Q: What does PBEsol give for RuIn2 in P4/mmm?
A: The DOS near EF (about ±0.4 eV) is 0.482 states/eV per atom, the Hill-averaged shear modulus GH is 61.14 GPa, the aggregate Young's modulus Y (VRH) is 156.4 GPa, the ν_VRH is 0.279, the longitudinal wave speed cL in a polycrystal is 4.753 km s⁻¹ and the aggregate shear-wave velocity VS is 2.631 km s⁻¹.

Q: What does r2SCAN give for Co2Cu2NiAg in Amm2?
A: The total magnetic moment per atom is 0.71 Bohr magnetons per atom.

Q: What does PBEsol give for In2Al4As5Sb in P3m1 (+0.5% (0001) biaxial strain)?
A: The CBM effective mass is 0.07 m0.

Task: estimate the PBEsol result for Sb4Se3 in R-3m (remark: doubtful: it relaxed to a cell whose proportions differ from the given one's by over 8%).
Answer: cell volume per atom 27.2 Å^3/atom

Q: What does HSE06+D3 give for β-acetonitrile (C2H3N) in Cmc21 (+1.5% uniaxial strain along [010])?
A: The avg. transverse strain εT is -0.368 %.

Q: What does r2SCAN give for Nb3VRh4 in I4/mmm?
A: The DOS near EF (about ±0.2 eV) is 0.878 states/eV per atom.

Q: What does TPSS give for Cr3C2 in Cmcm (+1.2% uniaxial deformation along [010])?
A: The computed band gap is 0.00 eV.
Experiment gives unstrained Cr3C2 (Pnma) a band gap of 0 eV (metallic, no gap).

Task: estimate the BEEF-vdW result for Pd3Sb2 in Ibam.
Answer: computed band gap 0.00 eV

Q: What does HSE06+D3(BJ) give for InGaS3 in Cmc2_1 (-1% uniaxial deformation along [001])?
A: The computed band gap is 2.88 eV.
As measured, unstrained InGaS3 (P61) has a band gap of 2.73 eV (imaging spectroscopic ellipsometry).

Task: estimate the PET-OMat-S (machine-learned potential) result for InPS3 in Immm (remark: without LO-TO splitting).
Answer: highest-frequency Γ mode without LO–TO splitting 617 cm⁻¹

Q: What does PET-MAD-S 1.6 (machine-learned potential) give for In4N3P in Cm (+1.6% (001) biaxial strain)?
A: The E_strain is 5.038 meV atom⁻¹ and the mean biaxial stress (tension positive) is 2.799 GPa.

Task: estimate the PBEsol result for Ni6InGaN in I-4m2.
Answer: cell volume per atom 11.2 Å^3/atom

Task: estimate the HLE16 result for CsCuBr3 in I4/mmm (+0.8% uniaxial deformation along [001]).
Answer: computed lowest direct band-gap energy E_dir 0.341 eV

Task: estimate the r²SCAN+rVV10 result for Pb6H18F2N2Pd in C2/m.
Answer: density 5.393 g/cm^3, mean nearest-neighbour distance 1.637 Å, lattice constant a 11.19 Å, cell length b 9.015 Å, c lattice constant 10.11 Å and conventional unit-cell parameter β 120.0 degrees

Q: What does N12 give for Sn3Se5Te in R3 (remark: doubtful: it includes the strain energy of another functional's geometry)?
A: The enthalpy of formation is -0.29 eV per atom.

Q: What does AM05 give for CuAuNiSn2 in P3m1 (in the unit cell of CuAuAgSn2)?
A: The DOS near EF (about ±0.2 eV) is 0.402 states/eV per atom.